DFT results

Q: What does PET-OMat-S+D3(BJ) (machine-learned potential) give for rhombohedral Hg4MgSeTe4 [R3m]?
A: The wavenumber of the lowest-lying optical phonon at the Brillouin zone centre (negative if imaginary) is 12.53 cm^-1.

Q: What does DFT-PBEsol give for Mn3Pt5 [P4/mmm] (remark: not the ground state)?
A: The wavenumber of the lowest-lying optical phonon at the Brillouin zone centre (negative if imaginary) is 47.84 cm^-1.

Task: estimate the DFT (r2SCAN) result for monoclinic CdHgSn2Te4 [P2/m].
Answer: theoretical band gap 0.00 eV

Q: What does hybrid DFT (HSE06) give for monoclinic Hg4Se2Te3Zn [C2/m]?
A: The theoretical band gap is 0.00 eV.

Q: What does hybrid DFT (HSE06) give for orthorhombic CuZn [Pmmn] (remark: doubtful: it relaxed to a cell whose proportions differ from the given one's by over 8%)?
A: The theoretical band gap is 0.00 eV.
Experiment gives CuZn (Pm-3m) a band gap of 0 eV (metallic, no gap).

Task: estimate the SCAN0 result for tetragonal AgHgRbTe2 [I-4m2].
Answer: theoretical band gap 1.53 eV

Q: What does DFT (r2SCAN) give for PdHF6 [C2/m] (remark: doubtful: it includes the strain energy of another functional's geometry)?
A: The formation energy from the elements is -1.24 eV atom⁻¹.

Task: estimate the LDA+SOC result for monoclinic CuNpSe2 [P21/c].
Answer: maximum atom-resolved spin moment 3.373 μB and highest atom-resolved orbital moment m_L in absolute value 3.344 μB

Task: estimate the r2SCAN+D3(BJ) result for monoclinic C16H6N4O4 [P21] (at a pressure of 3 GPa) (remark: without LO-TO splitting).
Answer: highest Γ-point phonon frequency 3327 cm^-1

Task: estimate the hybrid DFT (HSE06) result for hexagonal Co2Nb [P63/mmc] ((0001)-plane biaxial strain: +1.6%).
Answer: theoretical band gap 0.00 eV
When unstrained Co2Nb (MgCu2 type, Fd-3m) is measured, the band gap is 0 eV (a metal, no gap).

Q: What does DFT (r2SCAN) give for tetragonal Hf2Pd3Rh [P4mm]?
A: The V/N is 16.6 Å³/atom.

Q: What does DFT (LDA) give for triclinic H16Na2O12S [P-1] ((001)-plane biaxial strain: +2.25%)?
A: The theoretical lowest direct bandgap is 4.991 eV.

Task: estimate the MS2 result for monoclinic Mg2N3Ta [C2/c] (uniaxially strained by +0.75% along [010]).
Answer: theoretical lowest direct bandgap 2.611 eV

Q: What does DFT (r2SCAN) give for chalcopyrite copper aluminum diselenide?
A: The V/N is 21.6 Å³/atom.
In experiments on it, the volume is 21.54 Å³/atom (diffraction).

Task: estimate the DFT-PBEsol result for monoclinic AlBa2PSi [P21/m].
Answer: polycrystalline shear modulus in the Voigt-Reuss-Hill approximation 10.14 GPa, Young's modulus (Voigt–Reuss–Hill average) 26.61 GPa, isotropic Poisson ratio (VRH) 0.313, longitudinal sound velocity v_l (polycrystalline) 3.117 km/s, polycrystalline shear wave velocity 1.628 km/s and Debye temperature (elastic) 172.0 K

Q: What does PET-OMAD-S (machine-learned potential) give for orthorhombic GeMoTi [Pnma] (at a pressure of 2.5 GPa)?
A: The V/N is 15.2 Å³/atom.